DFT results

Within DFT-LDA, h-zirconium ruthenium phosphide is found to have a computed energy gap of 0.00 eV. As measured, it has a band gap of 0 eV (hexagonal ZrRuSi type (ordered Fe2P), a metal, no gap).
A (100) film of ScAg2 (about 7 Å thick) was studied in HSE06 hybrid DFT, where its computed energy gap equals 0.00 eV.
A 2D sheet of alpha-germanium(II) selenide (1 layer) was studied in HSE06@PBE, where its computed energy gap equals 1.51 eV. As measured, GeSe (Pnma) has a band gap of 1.26 eV (nanostructure, 4 layers, diffuse reflectance).
Within HSE06 hybrid DFT, the (11-20) face of 2H-zinc monoselenide (10.1 Å film) is found to have a computed energy gap of 2.97 eV. In experiments on bulk ZnSe (wurtzite, P63mc), the band gap is 2.8 eV (0 K, direct).
Within DFT (PBE), a sheet of 2H-CdI2 (P-3m1) (4 layers) is found to have a computed energy gap of 2.32 eV. In the lab, CdI2 (P-3m1) shows a band gap of 3.48 eV (an indirect gap, at 77 K, by optical absorption, on a single crystal).
Within PBE0@PBE, zinc-blende GaP (F-43m) is found to have a computed energy gap of 2.86 eV. When it is measured, the band gap is 2.3 eV (zinc-blende, indirect).
Within HSE06 hybrid DFT, GaAlO3 (R-3) is found to have a computed energy gap of 6.26 eV. Measurements on GaAlO3 (alloy, R-3c) find a band gap of 6.45 eV (film, XPS energy-loss onset).
Within r2SCAN meta-GGA, a 2D sheet of tungsten molybdenum oxide (WMoO6) (Pm, no. 6) (2 layers) is found to have a computed energy gap of 0.99 eV.
Cd3SSe2 (Cmc2_1, no. 36) was studied in LAK, where its computed energy gap equals 1.40 eV.
Within rSCAN, the (100) face of Zn3SSe2 (Cmc2_1, no. 36) (17.6 Å film) is found to have a computed energy gap of 2.52 eV.
The (100) face of rutile germanium oxide (20.1 Å film) was studied in HSE06@PBE, where its computed energy gap equals 3.22 eV. Experiment gives bulk GeO2 (rutile, P42/mnm) a band gap of 4.68 eV.
Within rev-vdW-DF2, the (100) surface of PtGe4 (P4/nbm) (12.0 Å film) is found to have a computed energy gap of 0.00 eV.
Within HSE06 hybrid DFT, Al6P2As3Sb (Cm, no. 8) is found to have a computed energy gap of 2.13 eV.
Within PBE+D3(BJ), InAl2 intermetallic (P-3m1, no. 164) is found to have a computed energy gap of 0.00 eV.
The (110) face of zinc orthosilicate-II (5.0 Å film) was studied in DFT (PBEsol), where its computed energy gap equals 2.78 eV. Measurements on bulk Zn2SiO4 (willemite, R-3) find a band gap of 5.4 eV.
GdZn intermetallic (Pm-3m, no. 221) was studied in DFT (PBEsol), where its computed energy gap equals 0.00 eV.